Computed values

* MgMn6Sn6 (P6/mmm), +1% biaxial strain in the (0001) plane: GGA-PBEsol lattice parameter a 5.416 Å, unit-cell edge length c 8.749 Å, mass density 7.965 g/cc, avg. NN distance r_NN 2.712 Å, shortest Mn–neighbor distance in the first coordination shell 2.682 Å, distance from manganese to the furthest atom in its first coordination sphere 2.786 Å; vs experiment: unstrained MgMn6Sn6 (P6/mmm): a = 5.524, c = 9.037 Å (single crystal, XRD)
* NaSnVO4 (Pmc21): PBE+U lattice parameter a 3.170 Å, b-axis lattice constant 5.507 Å, unit-cell edge length c 9.764 Å
* Cu2AuIn (F-43m), at 4 GPa: GGA-PBEsol lattice parameter a 6.198 Å, mass density 12.24 g/cc, avg. NN distance r_NN 2.684 Å, shortest In–neighbor distance in the first coordination shell 2.684 Å, distance from indium to the furthest atom in its first coordination sphere 2.684 Å, relative volume variation -2.710 %
* Zn2GeSiN4 (Pc): GGA-PBEsol lattice parameter a 5.110 Å, b-axis lattice constant 5.342 Å, unit-cell edge length c 8.121 Å, mass density 5.532 g/cc, avg. NN distance r_NN 1.832 Å, ∠(a, c) of the conventional cell 128.9 deg
* PbFCl-type BaFCl: r²SCAN lattice parameter a 4.400 Å, unit-cell edge length c 7.229 Å, mass density 4.551 g/cc, avg. NN distance r_NN 2.839 Å; vs experiment: a = 4.391 Å (PbFCl type), density = 4.51 g/cm³ (tetragonal, 291 K)
* Ti2NbVO8 (Pmmm), ε_biax = +1% in the (100) plane: GGA-PBEsol lattice parameter a 2.926 Å, b-axis lattice constant 6.598 Å, unit-cell edge length c 6.662 Å, mass density 4.746 g/cc, avg. NN distance r_NN 1.964 Å, shortest O–neighbor distance in the first coordination shell 1.950 Å
* LaLuAl2O6 (I-42m), ε_biax = +0.75% in the (001) plane: GGA-PBE lattice parameter a 5.333 Å, unit-cell edge length c 7.521 Å, mass density 7.202 g/cc, avg. NN distance r_NN 2.003 Å, shortest Al–neighbor distance in the first coordination shell 1.880 Å, distance from aluminum to the furthest atom in its first coordination sphere 1.937 Å
* Mg3ZnO4 (R-3m), ε_biax = -1.5% in the (10-10) plane: GGA-PBEsol lattice parameter a 3.000 Å, unit-cell edge length c 28.80 Å, mass density 4.542 g/cc, avg. NN distance r_NN 2.083 Å, shortest Zn–neighbor distance in the first coordination shell 2.107 Å, distance from zinc to the furthest atom in its first coordination sphere 2.148 Å
* SnSi2O6 (C222), +1.5% biaxial strain in the (001) plane: GGA-PBEsol lattice parameter a 5.319 Å, b-axis lattice constant 9.686 Å, unit-cell edge length c 5.762 Å, mass density 3.030 g/cc, avg. NN distance r_NN 1.664 Å, shortest O–neighbor distance in the first coordination shell 1.630 Å
* Al2Ge4O11 (P-1), -0.5% uniaxial strain along [010]: r²SCAN+D3(BJ) lattice parameter a 5.282 Å, b-axis lattice constant 5.273 Å, unit-cell edge length c 9.453 Å, mass density 3.789 g/cc, avg. NN distance r_NN 1.736 Å, shortest O–neighbor distance in the first coordination shell 1.685 Å
* CuP2 (P21/c): GGA-PBE lattice parameter a 5.812 Å, b-axis lattice constant 4.832 Å, unit-cell edge length c 7.551 Å, mass density 4.259 g/cc, avg. NN distance r_NN 2.230 Å, ∠(a, c) of the conventional cell 112.6 deg; vs experiment: a = 5.8, b = 4.806, c = 7.526 Å (X-ray diffraction, on the paper's own axes), density = 4.2 g/cm³ (CuP2 type, 298 K)
* Hf2Zr2Cr3Fe5 (P63/mmc): GGA-PBE lattice parameter a 4.943 Å, unit-cell edge length c 16.44 Å
* Bi2Sb (C2/m), uniaxial strain ε = -1% along [001]: GGA-PBEsol lattice parameter a 8.084 Å, b-axis lattice constant 4.475 Å, unit-cell edge length c 10.91 Å, mass density 9.088 g/cc, avg. NN distance r_NN 2.999 Å, shortest Sb–neighbor distance in the first coordination shell 2.917 Å; vs experiment: unstrained Bi2Sb (R-3m): density = 8.886 g/cm³ (287.15 K, specific gravity of Bi-Sb alloy)
* W2Mo2Se3Te5 (P3m1): rev-vdW-DF2 lattice parameter a 3.448 Å, unit-cell edge length c 27.36 Å, mass density 8.459 g/cc, avg. NN distance r_NN 2.644 Å
* HfZrCl8 (P2), ε_biax = +1% in the (100) plane: PBE+D3(BJ) lattice parameter a 6.182 Å, b-axis lattice constant 7.445 Å, unit-cell edge length c 6.370 Å, mass density 3.321 g/cc, avg. NN distance r_NN 2.389 Å, shortest Cl–neighbor distance in the first coordination shell 2.320 Å
* Ta2VC3 (Immm): GGA-PBEsol lattice parameter a 3.078 Å, b-axis lattice constant 4.360 Å, unit-cell edge length c 9.220 Å, mass density 12.05 g/cc, avg. NN distance r_NN 2.155 Å
* Mn6ZnSi4 (R-3m): GGA-PBE lattice parameter a 5.026 Å, unit-cell edge length c 18.77 Å
* Hf2Ti3Mo3N8 (Pm), pressure: 15 GPa: GGA-PBE lattice parameter a 5.998 Å, b-axis lattice constant 3.008 Å, unit-cell edge length c 8.833 Å, mass density 9.382 g/cc, avg. NN distance r_NN 2.082 Å, shortest N–neighbor distance in the first coordination shell 2.037 Å
* MnReS4 (P-1): PBE+D3(BJ) lattice parameter a 6.174 Å, b-axis lattice constant 6.216 Å, unit-cell edge length c 6.332 Å, mass density 6.075 g/cc, avg. NN distance r_NN 2.284 Å, shortest S–neighbor distance in the first coordination shell 2.233 Å
* Ga5AlP4As2 (P3m1), uniaxial strain ε = -0.8% along [11-20]: GGA-PBE lattice parameter a 3.947 Å, unit-cell edge length c 19.65 Å, mass density 4.087 g/cc, avg. NN distance r_NN 2.371 Å, shortest Al–neighbor distance in the first coordination shell 2.414 Å, distance from aluminum to the furthest atom in its first coordination sphere 2.533 Å
* HfMoSi (Pnma): GGA-PBEsol lattice parameter a 6.902 Å, b-axis lattice constant 3.457 Å, unit-cell edge length c 8.131 Å, mass density 10.36 g/cc, avg. NN distance r_NN 2.565 Å
* Ti4Al2CN (P-3m1): GGA-PBEsol lattice parameter a 3.005 Å, unit-cell edge length c 13.56 Å, mass density 4.251 g/cc, avg. NN distance r_NN 2.264 Å, shortest C–neighbor distance in the first coordination shell 2.082 Å, distance from carbon to the furthest atom in its first coordination sphere 2.082 Å; vs experiment: Ti2AlC0.5N0.5 (alloy, 211 MAX phase, P63/mmc): density = 4.2 g/cm³
* CaSnPbCl6 (P312), ε_biax = +2.4% in the (0001) plane: GGA-PBEsol lattice parameter a 7.242 Å, unit-cell edge length c 5.810 Å, mass density 3.642 g/cc, avg. NN distance r_NN 2.780 Å, shortest Ca–neighbor distance in the first coordination shell 2.757 Å, distance from calcium to the furthest atom in its first coordination sphere 2.757 Å
* Li4CoZnIn2 (R3m): GGA-PBEsol lattice parameter a 4.401 Å, unit-cell edge length c 21.75 Å, mass density 5.214 g/cc, avg. NN distance r_NN 2.639 Å, shortest In–neighbor distance in the first coordination shell 2.595 Å, distance from indium to the furthest atom in its first coordination sphere 3.204 Å
* LaBiAl2O6 (I-42m): GGA-PBE lattice parameter a 5.371 Å, unit-cell edge length c 7.683 Å, mass density 7.461 g/cc, avg. NN distance r_NN 2.037 Å, shortest Bi–neighbor distance in the first coordination shell 2.475 Å, distance from bismuth to the furthest atom in its first coordination sphere 2.942 Å
* IrRh2Al3 (C2/m), -1.2% biaxial strain in the (001) plane: GGA-PBEsol lattice parameter a 8.332 Å, b-axis lattice constant 5.879 Å, unit-cell edge length c 6.709 Å, mass density 10.19 g/cc, avg. NN distance r_NN 2.548 Å, shortest Rh–neighbor distance in the first coordination shell 2.548 Å
* In3Al2P5 (R3m), uniaxial strain ε = +0.8% along [0001]: GGA-PBEsol lattice parameter a 4.032 Å, unit-cell edge length c 49.95 Å, mass density 3.919 g/cc, avg. NN distance r_NN 2.448 Å, shortest Al–neighbor distance in the first coordination shell 2.365 Å, distance from aluminum to the furthest atom in its first coordination sphere 2.438 Å
* Ba3In2O5F2 (I4/mmm): GGA-PBEsol lattice parameter a 4.186 Å, unit-cell edge length c 22.54 Å, mass density 6.387 g/cc, avg. NN distance r_NN 2.335 Å; vs experiment: a = 4.18, c = 22.82 Å (joint powder X-ray and neutron refinement)
* CaMgCl4 (C2/m): PBE+D3(BJ) lattice parameter a 13.36 Å, b-axis lattice constant 3.836 Å, unit-cell edge length c 6.706 Å, mass density 2.296 g/cc, avg. NN distance r_NN 2.552 Å, ∠(a, c) of the conventional cell 119.8 deg
* ZrTiSi4 (Amm2), ε_biax = -1.2% in the (001) plane: GGA-PBEsol lattice parameter a 3.564 Å, b-axis lattice constant 3.550 Å, unit-cell edge length c 14.14 Å, mass density 4.666 g/cc, avg. NN distance r_NN 2.503 Å, shortest Si–neighbor distance in the first coordination shell 2.384 Å
* AsF5 (P63/mmc): r²SCAN+D3(BJ) (remark: doubtful) lattice parameter a 5.575 Å, unit-cell edge length c 6.136 Å; vs experiment: a = 5.771, c = 6.414 Å
* Mo6CoIr (Pm-3): GGA-PBE lattice parameter a 4.944 Å, mass density 11.36 g/cc, avg. NN distance r_NN 2.517 Å, shortest Ir–neighbor distance in the first coordination shell 2.772 Å, distance from iridium to the furthest atom in its first coordination sphere 2.772 Å